Calculated properties

Cs₅Sc₃Sb₂Te₁₀ (C2/m, No. 12) | r2SCAN+D3 | density 5.22 g/cm³ | energy above competing phases 8 meV/atom
GdSI (P2₁/c, No. 14) | r2SCAN+D3 | calculated least direct gap 2.33 eV
Ce₂OsIr₃ (P6₃/mmc, No. 194) | DFT (PBE) | volume 18.4 Å³ per atom
MgGa₃ (Pm3̄m, No. 221) | DFT (PBE) | calculated band gap 0.00 eV
barium zinc tungstate (Fm3̄m, No. 225) | HSE06 hybrid DFT | volume 13.4 Å³ per atom; vs measured: volume = 13.37 Å³/atom (diffraction)
MnPt₂Be (P4/mmm, No. 123) | r2SCAN meta-GGA | volume 13.0 Å³ per atom
KHgCl₃ (P4/mmm, No. 123) | r2SCAN+rVV10 | formation energy -1.45 eV per atom; vs measured: KHgCl3 (phase not stated): formation enthalpy = -671.1 kJ/mol
KBa₂Hf₂SbO₉ (P3̄m1, No. 164) | r2SCAN meta-GGA | formation energy -3.05 eV per atom
MgPH₂Cl (Pmm2, No. 25) | r2SCAN meta-GGA | volume 19.9 Å³ per atom
K₂Lu₂CuO₅ (P3̄m1, No. 164) | r2SCAN+rVV10 | volume 14.2 Å³ per atom
LaMnN₂ (I4̄2d, No. 122) | DFT (PBE) | magnetic moment 0.00 μB per atom
Cs₈I₇ (Fm3̄m, No. 225) | r2SCAN meta-GGA | volume 62.9 Å³ per atom
Na₂Li₃AuSb₂ (P6₃/mmc, No. 194), non-spin-polarized | r2SCAN meta-GGA | shear modulus 11 GPa | Young's modulus 29 GPa
MgMnS₂ (Pnnm, No. 58) | r2SCAN meta-GGA | density 3.40 g/cm³ | energy above competing phases 50 meV/atom | cohesive energy 4.06 eV/atom
NH₄SF₃ (P1, No. 1) | r2SCAN+D4 | formation energy -1.02 eV per atom
Hg3ZnI4 (P-1) | r2SCAN+D4 | volume 36.1 Å³ per atom
LaCuSn (P6₃/mmc, No. 194) | r2SCAN meta-GGA | formation energy -0.67 eV per atom
KMn5O10 (P-1) | r2SCAN+U | largest atomic moment 3.24 μB | magnetisation 0.62 T | lead of parallel spins over the best other order -7 meV per magnetic atom
ordered Cs₀.₅Rb₀.₅Se (P6̄2m, No. 189) | r2SCAN+rVV10 | calculated band gap 1.33 eV
Mg₄MnO₅ (I4/m, No. 87), double counting: following, kelvin: 600 | PBEsol+DMFT at 600 K with no U on the anions, paramagnetic | paramagnet's gap by DMFT 2.2 eV | paramagnet's largest lasting local moment along one axis by DMFT 4.8 μB | largest instantaneous local moment along one axis by DMFT 4.78 μB
BaZr(BO3)2 (R-3c) | HSE06 hybrid DFT | magnetic moment 0.00 μB per atom
NaCl-type barium monoxide | r2SCAN+rVV10 | density 6.06 g/cm³ | energy above competing phases -513 meV/atom | cohesive energy 5.37 eV/atom; vs measured: density = 6.09 g/cm³ (halite, calculated from molar volume), cohesive energy = 983 kJ/mol (298.15 K, enthalpy of atomisation at 298 K)
Cs4Au2O (I4/mmm) | r2SCAN meta-GGA | formation energy -0.66 eV per atom
Ru₂O₅ (C2/c, No. 15) | r2SCAN+rVV10 | density 6.41 g/cm³ | energy above competing phases -7 meV/atom | cohesive energy 5.02 eV/atom | states at Fermi level 0.06 per eV per atom
VO (Amm2) | r2SCAN+U+rVV10 | largest atomic moment 2.12 μB | magnetisation 0.00 T | lead of parallel spins over the best other order -471 meV per magnetic atom
Ba₂LaRuO₆ (R3̄, No. 148) | HSE06 hybrid DFT | calculated least direct gap 2.55 eV | density 6.53 g/cm³ | energy above competing phases -22 meV/atom
AgMgAlF6 (Imma) | r2SCAN meta-GGA | volume 13.8 Å³ per atom
CeAsTe (Pnma, No. 62) | DFT (PBE) | formation energy -1.16 eV per atom
BaU2O7 (I41/amd) | r2SCAN meta-GGA | volume 15.4 Å³ per atom
Na4Zr2Si3O12 (R-3c) | r2SCAN meta-GGA | magnetic moment 0.00 μB per atom
Cs₂CdVF₆ (Fm3̄m, No. 225) | r2SCAN+U | shear modulus 34 GPa | Young's modulus 87 GPa
CsTaTe₃ (C222₁, No. 20) | r2SCAN meta-GGA | formation energy -0.77 eV per atom